| Compound | Symmetry | Method | Theoretical minimum direct band gap [eV] | Theoretical band gap in the presence of spin-orbit coupling [eV] | measured |
|---|---|---|---|---|---|
| orthorhombic germanium(II) sulfide | Pnma | HSE06 hybrid DFT | 1.79 | 1.65 | smallest direct gap = 1.7 eV (single crystal, 20 K, photoreflectance), band gap = 1.8 eV (orthorhombic) |